DFT results

Crystal, Space group, Case, Method, Remark, Result, expt.
SC16 GaAs, -, under 3 GPa, r2SCAN, -, volume 20.3 Å³/atom, GaAs (F-43m) at ambient pressure: volume 22.59 Å³/atom (diffraction)
Co₂IrAg, P4/mmm, -, PET-OMat-S (machine-learned potential), -, bulk modulus 175 GPa, -
HfSi₃C₄, R3m, -, PBEsol, -, theoretical smallest direct gap 1.376 eV, -
CsLiTeO4, I-4, -, r2SCAN, -, theoretical smallest direct gap 3.687 eV, -
ordered Mg₂Cd₀.₅Hg₀.₅As₂, Pm, -, MACE-MPA-0 (machine-learned potential), without LO-TO splitting, highest zone-center phonon 235 cm-1, -
PbSn₃O₄, -, "two-dimensional crystal, uniaxially strained in-plane by -1.6%, normal to a shortest lattice vector", PBEsol, -, lowest optical phonon at the zone centre (negative if imaginary) 47.35 cm⁻¹, -
ordered W₀.₅Mo₀.₅S₂, P-3m1, -, rev-vdW-DF2, -, volume 17.9 Å³/atom, -
ordered Al₀.₅Ga₁.₅O₃, Cm, under biaxial strain of +1% in the (010) plane, PBE+D3(BJ), -, electron effective mass 0.27 m_e, -
Sn5CuO6, Pmm2, -, optB88-vdW, doubtful: it includes the strain energy of another functional's geometry, formation energy -1.28 eV/atom, -
Fe, Fm-3m, -, rSCAN, doubtful, volume 10.0 Å³/atom, volume 11.58 Å³/atom (diffraction)
ordered Hg₀.₅Zn₀.₅Se, P3m1, under biaxial strain of +0.8% in the (0001) plane, SevenNet-0 (machine-learned potential), -, "energy relative to the unstrained cell 0.838 meV/atom; mean in-plane stress, positive in tension 0.616 GPa", -
PbSn₂Si₅, Cmm2, under biaxial strain of +2% in the (001) plane, r2SCAN, -, volume 26.2 Å³/atom, -
NiBiO₃, R3c, -, PBE, -, formation energy -0.93 eV/atom, -
CrZr₄C₂N₃, I4/mmm, -, SCAN, -, magnetic moment 0.27 μB/atom, -
NiCu₂Ag, F-43m, -, revPBE, -, formation energy 0.17 eV/atom, -
ordered Hf₀.₅Zr₀.₅S₂, P2/m, under biaxial strain of -2% in the (100) plane, WC, doubtful, electron effective mass 0.43 m_e, -
PtAgCuAl, Pmmm, -, EAM (force field), doubtful: it relaxed to a cell whose proportions differ from the given one's by over 8%, bulk modulus 142 GPa, -
ordered Hf₀.₅Zr₀.₂₅Ti₀.₂₅S₂, I-4, -, PBE, doubtful: it includes the strain energy of another functional's geometry, formation energy -1.24 eV/atom, -
ZrRuP, Pnma, -, PET-MAD-S 1.6 (machine-learned potential), -, volume 15.3 Å³/atom, -
hexagonal close-packed Ir, -, under 20 GPa, r2SCAN, doubtful, mean Fermi velocity 5.790 10⁵ m/s, -
NiCu, R-3m, at the lattice parameters of PdNi, PBEsol, doubtful, density of states within about 0.2 eV of the Fermi level 1.049 states/eV per atom; spin polarisation near the Fermi level -32.36 %, -
Ga₂CdSe₄, I-4, at the lattice parameters of CdGa₂S₄, PBEsol, without LO-TO splitting, highest zone-center phonon 291 cm-1, "unstrained Ga2CdSe4 (I-4): highest zone-centre phonon 257 cm⁻¹ (single crystal, room-temperature Raman)"
ordered Ga₀.₅Al₀.₅As₀.₅Sb₀.₅, P3m1, -, mBJ, -, hole mass (harmonic mean over directions) 0.204 m_e, -
rock salt TaN, -, -, SCAN, without LO-TO splitting, highest zone-center phonon 377 cm-1, -